Cs2SnAs2 (Ibam): calculated and measured properties

Volume: measured: 39.40 Å³/atom (diffraction) | calculated: r2SCAN+rVV10 39.26 Å³/atom; PET-MAD-S 1.6 (machine-learned potential) 40.71 Å³/atom; DFT-PBE 41.71 Å³/atom; HSEsol 38.82 Å³/atom; AFQMC on the volume (with the RPA's size correction and r2SCAN+rVV10's curve) 39.31 Å³/atom; DFT-r2SCAN 40.55 Å³/atom; r2SCANh 40.32 Å³/atom; DFT-PBEsol 39.04 Å³/atom; the RPA on the volume (on PBEsol's orbitals) 39.55 Å³/atom; DFT-HSE06 40.68 Å³/atom